{"formula": "Ni3In", "sg": "P6_3/mmc", "xc": "r2SCAN+rVV10", "volume per atom [Å³ per atom]": 13}
{"formula": "K2MoO4", "sg": "Fd-3m", "xc": "r²SCAN", "volume per atom [Å³ per atom]": 17, "experiment": "K2MoO4 (C2/m): volume = 18.21 Å³/atom (diffraction)"}
{"formula": "Ba2CaCu2Si2", "sg": "R-3m", "case": "(0001) surface", "xc": "r2SCAN+rVV10", "E_vac − E_F [eV]": 2.9}
{"formula": "Cu2BeSiTe4", "sg": "I-4", "xc": "HSE06", "computed lowest direct bandgap [eV]": 1.71}
{"formula": "LiIn2AsTeSe", "sg": "P-4m2", "xc": "r2SCAN+rVV10", "K_0 [GPa]": 39}
{"formula": "Ti2FeCd2", "sg": "I4/mmm", "xc": "r²SCAN", "K_0 [GPa]": 96}
{"formula": "BeMoO4", "sg": "I-4", "xc": "r²SCAN", "volumetric mass density [g/cm3]": 2.45, "E_compound − E_competing phases [meV atom⁻¹]": 13, "crystal binding energy relative to isolated atoms [eV/atom]": 5.82}
{"formula": "LiPd2Al", "sg": "Fm-3m", "case": "(331) surface", "xc": "r²SCAN", "E_vac − E_F [eV]": 4.0}
{"formula": "Zr2AsN2", "sg": "P-3m1", "xc": "r²SCAN", "heat of formation [eV/atom]": -1.5}
{"formula": "Sr20Ag33", "sg": "Immm", "xc": "r2SCAN+rVV10", "equilibrium crystal shape (ECS) flatness": 1.29, "Wulff-shape surface energy Σγ_hkl A_hkl/ΣA_hkl [J/m²]": 0.66, "5 nm particle formation energy [eV/atom]": -0.075}
{"formula": "Co4SiP3", "sg": "Pm", "xc": "r²SCAN", "K_0 [GPa]": 209}
{"formula": "Mg3(SO4)2(SeO4)", "sg": "Pnma", "xc": "r2SCAN+U, scaled to measurement", "r2SCAN+U-derived photon energy of Mn(II) emission [eV]": 1.79}